Calculated properties

When AgZn5Ga4 [R-3m] is calculated with r2SCAN, the lattice constant a is 2.985 Å and the lattice constant c is 62.13 Å.

When FePt$_{2}$Ni$_{9}$ [P4/mmm] is calculated with r2SCAN, the lattice constant a is 3.594 Å and the lattice constant c is 10.73 Å.

When K$_{2}$Sc$_{2}$Bi$_{2}$Se [I4/mmm] is calculated with r2SCAN, the lattice constant a is 5.093 Å and the lattice constant c is 17.96 Å.

We ran r2SCAN on the point defect Mn$_{Ir}$ in CrIr$_{3}$ [Pm$\bar{3}$m] (on 1 of 24 sublattice sites) and found that its lattice constant a is 3.806 Å, its mean distance from the doped site to its 12 nearest neighbours is 2.699 Å and its change in volume per atom is -0.003 %.

When ordered Si$_{0.5}$Ge$_{0.5}$ [P$\bar{1}$] is calculated with PBEsol, the lattice constant a is 3.933 Å, the lattice constant b is 6.796 Å and the lattice constant c is 6.809 Å.

When the point defect Te$_{Sb}$ (site 1 of 3) in ordered In$_{0.5}$Al$_{0.5}$P$_{0.25}$Sb$_{0.75}$ [P1] (on 1 of 12 sublattice sites) is calculated with r2SCAN, the lattice constant a is 4.404 Å, the lattice constant b is 7.614 Å, the lattice constant c is 7.593 Å, the mean distance from the doped site to its 4 nearest neighbours is 2.845 Å and the change in volume per atom is 1.048 %.

When Ga substituting for Ge in ZnGeAs2 [P-4m2] (1 in 8) is calculated with r2SCAN, the lattice constant a is 3.972 Å, the lattice constant c is 5.697 Å, the mean distance from the doped site to its 4 nearest neighbours is 2.465 Å and the change in volume per atom is -0.244 %.

We ran HSE06 on Ba$_{3}$Ca$_{3}$As$_{2}$P$_{4}$ [P$\bar{6}$2m] and found that its lattice constant a is 8.081 Å and its lattice constant c is 6.263 Å.

We ran PBEsol on EuAu$_{2}$Ge$_{2}$ [I4/mmm] and found that its lattice constant a is 4.419 Å and its lattice constant c is 10.34 Å. In experiments on it, a = 4.473, c = 10.34 Å (single crystal, single-crystal X-ray diffraction).

We ran PBEsol on Zn substituting for Mn in Mn3Al10 [P63/mmc] (1 in 6) and found that its lattice constant a is 7.502 Å, its lattice constant c is 7.745 Å, its mean distance from the doped site to its 12 nearest neighbours is 2.653 Å and its change in volume per atom is 1.567 %.

We ran r2SCAN on the point defect Cr$_{Au}$ in A15 Ta$_{3}$Au (on 1 of 8 sublattice sites) and found that its lattice constant a is 5.197 Å, its mean distance from the doped site to its 12 nearest neighbours is 2.826 Å and its change in volume per atom is -0.711 %.

We ran r2SCAN on the point defect Co$_{Pd}$ (next to 12 Pd) in CaPd$_{7}$ [Fm$\bar{3}$m] (on 1 of 28 sublattice sites) and found that its lattice constant a is 7.953 Å, its mean distance from the doped site to its 12 nearest neighbours is 2.780 Å and its change in volume per atom is -0.419 %.

We ran HSE06 on wurtzite magnesium selenide and found that its lattice constant a is 4.222 Å, its lattice constant c is 6.804 Å, its density is 3.265 g/cm³, its mean distance to the nearest neighbour is 2.573 Å and its mean distance from Mg to its 4 nearest neighbours is 2.574 Å. In the lab, it shows a = 4.145, c = 6.723 Å (hexagonal). In the lab, MgSe (rock salt, Fm-3m) shows a density of 4.21 g/cm³.

When MgLaPd$_{2}$ [R$\bar{3}$m] is calculated with r2SCAN, the lattice constant a is 4.535 Å and the lattice constant c is 14.67 Å.

We ran PBEsol on La2Pt4CuSi3 [C222] and found that its lattice constant a is 5.944 Å, its lattice constant b is 6.097 Å and its lattice constant c is 9.875 Å.

When Ta$_{2}$Se [P4/nmm] is calculated with r2SCAN+rVV10, the lattice constant a is 3.368 Å and the lattice constant c is 9.985 Å. In the lab, it shows a = 3.375, c = 9.832 Å (diffraction).